{"compound": "TiTa2Mo", "space_group": "F-43m", "method": "rMS-RPBEl", "cell volume per atom [Å³ per atom]": 16.9}
{"compound": "Sn4SeS3", "space_group": "Pm", "method": "HSE", "cell volume per atom [Å³ per atom]": 25.5}
{"compound": "C4H12Si", "space_group": "Pnma", "system": "at 4 GPa", "method": "SevenNet-l3i5+D3(BJ) (machine-learned potential)", "cell volume per atom [Å³ per atom]": 6.9}
{"compound": "Pd-Au-Sn compound PdAuSn2", "space_group": "P-3m1", "system": "at 2 GPa", "method": "r2SCAN+rVV10", "cell volume per atom [Å³ per atom]": 20.7}
{"compound": "Zn5Hg3S6Te2", "space_group": "P3m1", "method": "GGA-PBEsol", "cell volume per atom [Å³ per atom]": 23.6}
{"compound": "Sc-Cr-W compound ScCrW4", "space_group": "Cm", "method": "PET-OMAD-S (machine-learned potential)", "cell volume per atom [Å³ per atom]": 15.5}
{"compound": "silver cobalt iodide AgCoI4", "space_group": "C2", "method": "GGA-PBEsol", "cell volume per atom [Å³ per atom]": 34.3}
{"compound": "Cd-Ag compound CdAg3", "space_group": "P63/mmc", "system": "-0.75% equibiaxial strain in (0001)", "method": "GGA-PBEsol", "cell volume per atom [Å³ per atom]": 17.2}
{"compound": "β-O", "space_group": "R-3m", "method": "DFT-LDA", "cell volume per atom [Å³ per atom]": 14.0}
{"compound": "CO2", "space_group": "P42/mnm", "system": "input structure in space group P42/mnm", "method": "r2SCAN+D3(BJ)", "remark": "doubtful: two programs disagree under rVV10", "cell volume per atom [Å³ per atom]": 14.0, "experiment": "CO2 (Pa-3): volume 14.82 Å³/atom (150 K, diffraction)"}
{"compound": "Ru-Al compound RuAl2", "space_group": "I4/mmm", "system": "+1% uniaxial strain parallel to [001]", "method": "SG4", "cell volume per atom [Å³ per atom]": 13.7}
{"compound": "Sr2GeS3", "space_group": "C2/c", "method": "r²SCAN", "cell volume per atom [Å³ per atom]": 25.8}
{"compound": "copper cadmium aluminum telluride CuCd2AlTe4", "space_group": "I-42m", "method": "r²SCAN", "cell volume per atom [Å³ per atom]": 31.0}
{"compound": "Ge4SeTe3", "space_group": "Pm", "method": "rev-vdW-DF2", "cell volume per atom [Å³ per atom]": 26.7}
{"compound": "magnesium cadmium zinc telluride MgCd2ZnTe4", "space_group": "R3m", "system": "-2.25% equibiaxial strain in (0001)", "method": "PET-OMAD-S (machine-learned potential)", "cell volume per atom [Å³ per atom]": 31.5}
{"compound": "In4TeSeS2", "space_group": "P1", "system": "Cm order with 60% unlike pairs", "method": "rev-vdW-DF2", "cell volume per atom [Å³ per atom]": 29.9}
{"compound": "GaHgSbS", "space_group": "R3m", "method": "GGA-PBEsol", "cell volume per atom [Å³ per atom]": 27.0}
{"compound": "C4Te6", "space_group": "P21/c", "system": "at 4 GPa", "method": "rVV10", "cell volume per atom [Å³ per atom]": 23.6}
{"compound": "scandium palladium silicide Sc2PdSi2", "space_group": "C2/m", "method": "HSE", "cell volume per atom [Å³ per atom]": 17.2}
{"compound": "Rb2SrCdSb2", "space_group": "P-4m2", "method": "GGA-PBEsol", "cell volume per atom [Å³ per atom]": 37.6}
{"compound": "M-TaYO4", "space_group": "C2/c", "method": "SevenNet-l3i5 (machine-learned potential)", "cell volume per atom [Å³ per atom]": 12.6, "experiment": "TaYO4 (P2/c): volume 12.21 Å³/atom (diffraction)"}
{"compound": "Al5N3As2", "space_group": "C2", "method": "SevenNet-0 (machine-learned potential)", "cell volume per atom [Å³ per atom]": 14.5}
{"compound": "calcium gold mercury antimonide Ca3Au2Hg2Sb4", "space_group": "P-3m1", "method": "r²SCAN", "cell volume per atom [Å³ per atom]": 27.2}
{"compound": "Ag5PO4F2", "space_group": "Amm2", "system": "+1.5% uniaxial strain parallel to [100]", "method": "GGA-PBEsol", "cell volume per atom [Å³ per atom]": 13.6}